DFT results

## PbGaHf4As6 (space group I-42m, tetragonal)
DFT-r2SCAN results
volume per atom: 19.7 Å3/atom

## Ga2RuV5 (space group P-4m2, tetragonal)
PET-OMAD-S (machine-learned potential) results
elastic stiffness coefficient c44: 68.48 GPa
Poisson's ratio (Voigt–Reuss–Hill average): 0.308
longitudinal wave speed cL in a polycrystal: 6.098 km/s
transverse wave speed cT in a polycrystalline solid: 3.210 km/s
elastic Debye temperature θD: 453.4 K

## W2ZrO8 (space group P-3m1, trigonal)
PET-OMat-S+D3(BJ) (machine-learned potential) results
volume per atom: 17.2 Å3/atom
experiment: W2ZrO8 (P213): volume = 17.44 Å³/atom (diffraction)

## Ge2BiSbTe5 (space group Cm, monoclinic)
DFT-r2SCAN results
remark: doubtful: the gap is so narrow that the bands may be inverted
direction-averaged hole mass mh (harmonic mean): 0.266 m0

## ZrMo2O8 (space group C2/c), -2% uniaxial strain along [100]
PET-MAD-S 1.6 (machine-learned potential) results
E(ε) − E(0): 1.426 meV per atom
uniaxial stress (+ tensile, − compressive): -1.605 GPa

## SnZrMoSe6 (space group R3, rhombohedral)
rVV10 results
volume per atom: 25.6 Å3/atom

## NaCd2InSe3S (space group Cm)
DFT-r2SCAN results
formation energy per atom: -0.89 eV/atom

## PdScSi (space group P-6m2, hexagonal)
DFT (LDA) results
volume per atom: 15.8 Å3/atom

## ZnBe2MgSe4 (space group P-42m, tetragonal)
DFT-PBEsol results
elastic Debye temperature θD: 325.0 K

## MgYPt2 (space group Fm-3m)
SCAN+rVV10 results
formation energy per atom: -1.17 eV/atom

## wurtzite ZnTe (space group P63mc, hexagonal), (11-20) in-plane biaxial strain of +3%, no out-of-plane cell relaxation
DFT-r2SCAN results
E(ε) − E(0): 17.75 meV per atom
mean biaxial stress (tension positive): 3.105 GPa

## Hf3CO2 (space group Immm, orthorhombic), -1% biaxial strain parallel to (001)
DFT-r2SCAN results
volume per atom: 12.0 Å3/atom